Computed values

Ca4P2HI (space group R-3m)
functional: r2SCAN
volume: 25.7 Å³ per atom

Y2CaC6 (space group C2/m)
functional: r2SCAN
volume: 14.3 Å³ per atom

ReCuAl2 (space group Fm-3m)
functional: r2SCAN
volume: 13.5 Å³ per atom

CuTlIn (space group F-43m)
functional: PBEsol
volume: 21.6 Å³ per atom

ZnAu2Hf (space group Fm-3m)
functional: r2SCAN
volume: 17.5 Å³ per atom

Ca2SrI6 (space group C2/m)
functional: r2SCAN+rVV10
volume: 43.2 Å³ per atom

NbNaN2 (space group Cm), spin polarization neglected
functional: r2SCAN
volume: 12.1 Å³ per atom

NaSi3BO8 (space group P-1)
functional: r2SCAN
volume: 11.3 Å³ per atom
experiment: volume = 11.33 Å³/atom (diffraction)

Hg(IO3)2 (space group P-3)
functional: r2SCAN+rVV10
volume: 13.9 Å³ per atom
experiment: Hg(IO3)2 (P21): volume = 15.78 Å³/atom (diffraction)

Zn3Sb4O6F6 (space group I-43m)
functional: r2SCAN
volume: 14.3 Å³ per atom
experiment: volume = 14.14 Å³/atom (293 K, diffraction)

SnTlLi2 (space group Fm-3m)
functional: r2SCAN
volume: 20.4 Å³ per atom

Mg2PCl (space group R-3m)
functional: r2SCAN
volume: 20.3 Å³ per atom

Cu8Sr3BaO16 (space group Cmmm)
functional: PBEsol
volume: 14.2 Å³ per atom

Au2Cs2Cl5 (space group I-42m)
functional: rev-vdW-DF2
volume: 30.1 Å³ per atom

Sn2La3Na3S8 (space group R3m)
functional: r2SCAN
volume: 25.7 Å³ per atom

TiHfO4 (space group Pnc2)
functional: r2SCAN
volume: 11.3 Å³ per atom

YAlSeO6 (space group P312)
functional: r2SCAN
volume: 11.1 Å³ per atom

Bi2SnFr2 (space group C2/m)
functional: r2SCAN+rVV10
volume: 44.7 Å³ per atom

AgGe2SbTe4 (space group P4/mmm)
functional: r2SCAN+rVV10
volume: 27.0 Å³ per atom

W3IrPt2 (space group P-6m2)
functional: r2SCAN
volume: 15.2 Å³ per atom

IrTlCs2Br6 (space group Fm-3m)
functional: PBEsol
volume: 33.7 Å³ per atom

TiO2-II (space group Pbcn)
functional: r2SCAN
volume: 10.2 Å³ per atom
experiment: TiO2 (P42/mnm): volume = 10.39 Å³/atom (300 K, diffraction)

In2Te3 (space group Pmmn)
functional: r2SCAN+rVV10
volume: 36.2 Å³ per atom
experiment: In2Te3 (F-43m): volume = 35.18 Å³/atom (diffraction)

Al3AsSe3 (space group Cm)
functional: r2SCAN+rVV10
volume: 24.2 Å³ per atom